Calculated properties

crystal, space group, system, observed, theory, remark, net spin moment [μB per atom]
rutile MnF₂, "P4₂/mnm, no. 136", "+3.6% biaxial strain in the (001) plane, other dimensions held", -, GGA-PBEsol, not the ground state, 1.67
Cd₃MnO₄, "Pm3̄m, no. 221", -4.5% uniaxial strain along [001], -, LDA, -, 0.00
NiMn, P4/mmm, -1.5% uniaxial strain along [001], -, GGA-PBE, -, 0.00
LiVCl4, I41md, -, -, GGA-PBE, -, 0.33
Ti3FeSi4, R3, -, -, GGA-PBE, -, 0.09
Mn2PBr, P3m1, -, -, HSE03, -, 0.00
Na₂LiFeF₆, "P2₁/c, no. 14", -, -, r²SCAN, -, 0.50
Ni₂₁B₆Sn₂, "Fm3̄m, no. 225", -, -, GGA-PBE, -, 0.01
CeLaTe₆, -, "atomically thin sheet, -1% biaxial strain in its plane", -, r²SCAN, doubtful, 0.10
Fe5Co4Ni, P4/mmm, -, "Fe5Co4Ni (alloy, Im-3m): saturation moment per atom = 2.126 μB (300 K, VSM saturation at room temperature)", GGA-PBE, -, 2.15
Rb₂Mn₃GeF₁₂, "R3̄m, no. 166", -, -, PBE+U, -, 0.28
Fe2CoNi, P4/mmm, -, -, TPSS, -, 1.96
NbMn₁₀Bi₅, "I422, no. 97", -, -, GGA-PBE, -, 2.08
NaMn2InSe4, I-42m, -, -, GGA-PBE, -, 0.00
MnCoPt3Ni3, P-4m2, -1.5% biaxial strain in the (001) plane, -, r²SCAN, -, 0.18
Fe3PtPd4Ni4, Pmm2, +2.25% shear strain between [100] and [010], -, GGA-PBE, -, 1.12
CsFeTe₂, "C2/c, no. 15", -, -, MS2, -, 0.00
Li4CuCoO4, P2/m, -1% biaxial strain in the (001) plane, -, RPBE, -, 0.03
Co₃Pt₂Pd₂, "I4/mmm, no. 139", -, -, GGA-PBEsol, -, 0.91
Ba₂La₂MnO₆, "I4/mmm, no. 139", -1.5% uniaxial strain along [110], -, PW91, -, 0.37
NiO, -, "atomically thin sheet, on the lattice of CuO", -, HSE06, -, 0.52
A-site-ordered perovskite CaCu₃Ti₄O₁₂, -, +0.75% biaxial strain in the (001) plane, -, GGA-PBE, -, 0.15
ZrCrN₂, "P4/mmm, no. 123", -, -, GGA-PBE, -, 0.73
SrTi2ZrO6, P4/mmm, -, -, GGA-PBE, doubtful, 0.03